rhombohedral ordered LiCl₀.₇₅Br₀.₂₅ (space group R3̄m), neutral chlorine-on-bromine antisite (ClBr), supercell size: 32 atoms, reference: pure elements by PBE+D3 (remark: doubtful: it includes the strain energy of another functional's geometry) -> defect formation energy -0.40 eV
monoclinic Re₂Mo₂S₅Se₃ (space group Pm) by PBE+D3(BJ) -> density 7.440 g/cm³, mean distance to the nearest neighbour 2.419 Å, lattice constant a 5.493 Å, lattice constant b 3.154 Å, lattice constant c 12.38 Å, β of the conventional cell 90.27 °
hexagonal AuCuSn₂(112̄0) (space group P6̄m2), 8.5 Å thick layer by PBEsol -> surface energy 0.87 J/m2
orthorhombic indium monoiodide (InI) (space group Cmcm), (100)-oriented surface, 7.1 Å thick layer by r2SCAN -> electron affinity 3.41 eV
trigonal HfTiTaN₃(112̄0) (space group P3m1), 9.2 Å thick layer by LDA -> mean distance to the nearest neighbour 2.065 Å, distance between the film's outermost nuclei 7.663 Å, shortest distance between two atoms 1.945 Å
rhombohedral AuInSn(101̄1) (space group R3̄m), 8.0 Å thick layer by r2SCAN -> surface energy 0.59 J/m2
tetragonal InGa₂P₂As (space group I4̄m2), tellurium-on-arsenic substitution (TeAs), sublattice concentration 1/5 by LDA (remark: doubtful: it includes the strain energy of another functional's geometry) -> substitution energy 1.03 eV
tetragonal zirconium(IV) silicate (ZrSiO₄) (space group I4₁/amd), (110)-oriented surface, 7.0 Å thick layer by PBE -> electron affinity 3.46 eV
rhombohedral Ti₂Pt₂GeSi(112̄0) (space group R3m), 6.2 Å thick layer by r2SCAN (remark: doubtful: it includes the strain energy of another functional's geometry) -> surface energy 2.21 J/m2
monoclinic ordered InP₀.₆Sb₀.₄ (space group Cm) by r2SCAN (remark: doubtful: the gap is so narrow that the bands may be inverted) -> mean electron mass 0.03 m_e
cubic hafnium oxysulfide (HfOS) (space group P2₁3), (001)-oriented surface, 11.3 Å thick layer by PW91 -> theoretical smallest direct gap 2.207 eV
monoclinic Fe₂SbAsS₂ (space group P2₁) by PBE (remark: doubtful: it includes the strain energy of another functional's geometry) -> energy of formation -0.37 eV/atom
rhombohedral indium gallium zinc oxide (InGaZnO₄) (space group R3m), (112̄0)-oriented surface, 8.4 Å thick layer by SevenNet-l3i5 (machine-learned potential) (remark: doubtful: the cell's symmetry or starting geometry may have kept it from a lower structure) -> surface energy 0.96 J/m2
β-salt of tartar (space group C2/c), boron-on-carbon substitution (BC), dopant: B, 12.5% by HSEsol -> theoretical widest gap near the Fermi level 4.094 eV, theoretical gap between filled and empty levels 1.558 eV, net spin moment of the cell 1 μB, largest spin moment on one atom 0.231 μB
HgZn2S3 (space group P63mc), Al substituting for Hg, 1 in 6 by PBE+D3(BJ) -> theoretical widest gap near the Fermi level 0.446 eV, theoretical gap between filled and empty levels 0.000 eV
alpha-TiO (space group C2/m) by LDA -> lattice constant a 9.140 Å, lattice constant b 4.090 Å, lattice constant c 5.712 Å, density 5.204 g/cm³, mean distance to the nearest neighbour 2.003 Å, β of the conventional cell 107.4 °; vs experiment: a = 9.342 Å (polycrystal, powder XRD, on the paper's own axes), density 4.93 g/cm³ (α, monoclinic, theoretical density)